Calculated properties

Crystal  Space group  Case  measured  Method  Result
potassium lithium titanium sulfide K2Li2TiS4  No. 21  -  -  HSE06  calculated Eg (direct) 3.437 eV; hole eff. mass (directional harmonic avg.) 1.064 mₑ
intermetallic Sr2Sn  No. 225  P = 8 GPa  -  r2SCANh  calculated Eg (direct) 0.791 eV
calcium aluminum telluride Ca3Al2Te6  No. 146  -  -  DD-RSH-CAM  calculated Eg (direct) 1.771 eV
Ca3PF3  No. 11  -  -  BLYP  calculated Eg (direct) 1.093 eV
potassium iridium sulfide KIrS2  No. 164  -  -  HSE06  calculated Eg (direct) 2.563 eV; hole eff. mass (directional harmonic avg.) 0.944 mₑ
SrN3Cl  P21/m  -  -  HSE06  calculated Eg (direct) 5.802 eV
Li2HgGeS2Te2  C2  -  -  LC-ωPBE  calculated Eg (direct) 6.578 eV
cotunnite-type SrH2  No. 62  -  -  PBEsol  calculated Eg (direct) 3.653 eV
InAl3Sb4  P-43m  at 1 GPa  -  HSE06  calculated Eg (direct) 1.508 eV
sodium gallium oxide NaGaO2  No. 166  (0001)-plane biaxial strain: +2%  -  HSE06  calculated Eg (direct) 4.964 eV; strain energy per atom 9.384 meV atom⁻¹; average in-plane stress (σxx + σyy)/2 (tensile > 0) 7.102 GPa
Ge2S3  R-3  -  -  HSE06  calculated Eg (direct) 1.044 eV
ordered AlAs0.5Sb0.5  No. 156  (0001) plane strained biaxially by +1%, remaining dimensions unchanged  -  r2SCAN+rVV10  calculated Eg (direct) 0.666 eV
Cs2SeI4  No. 139  -  -  HISS  calculated Eg (direct) 3.028 eV; Hill shear modulus 4.01 GPa; E_Hill 10.05 GPa; C11 11.17 GPa; C12 3.62 GPa; C13 4.93 GPa
rubidium silver aluminum bromide Rb2AgAlBr6  No. 225  in the unit cell of Rb2AgAlCl6  -  r2SCAN  calculated Eg (direct) 1.780 eV
lithium gold oxide LiAuO2  No. 12  -  -  HSE06  calculated Eg (direct) 3.384 eV; 50th-percentile optical transition energy 7.565 eV
monoclinic Cu2SiS3  -  +3.6% [001] uniaxial strain, lateral dimensions fixed  unstrained Cu2SiS3 (Cc): band gap 2.56 eV (powder)  HSE06  calculated Eg (direct) 2.180 eV; strain energy per atom 9.501 meV atom⁻¹; σ (uniaxial, tension positive) 4.611 GPa
scandium yttrium aluminum nitride Sc3YAl2N6  No. 164  -  -  HSE06  calculated Eg (direct) 2.166 eV
CsBaAs  P4/nmm  on the lattice of CsBaP  -  r2SCAN0  calculated Eg (direct) 2.275 eV
monoclinic AlNbO4  No. 12  +3% [010] uniaxial strain, lateral dimensions fixed  -  PBE0+SOC  calculated Eg (direct) 6.007 eV
fluorite CdF2  No. 225  -  smallest direct gap 8.7 eV  rSCAN  calculated Eg (direct) 4.114 eV
In2PbCl2Br2  No. 12  -  -  M08-HX  calculated Eg (direct) 4.337 eV
Cd2Zn4S2TeSe3  No. 5  in the unit cell of Mg2Zn4S2TeSe3  -  HSE06  calculated Eg (direct) 2.063 eV
NaAlS2  I-42d  -  -  r2SCAN+D3(BJ)  calculated Eg (direct) 4.356 eV
chalcopyrite AgAlSe2  I-42d  at 2 GPa  AgAlSe2 (I-42d) at ambient pressure: band gap 2.55 eV  HISS+SOC  calculated Eg (direct) 2.837 eV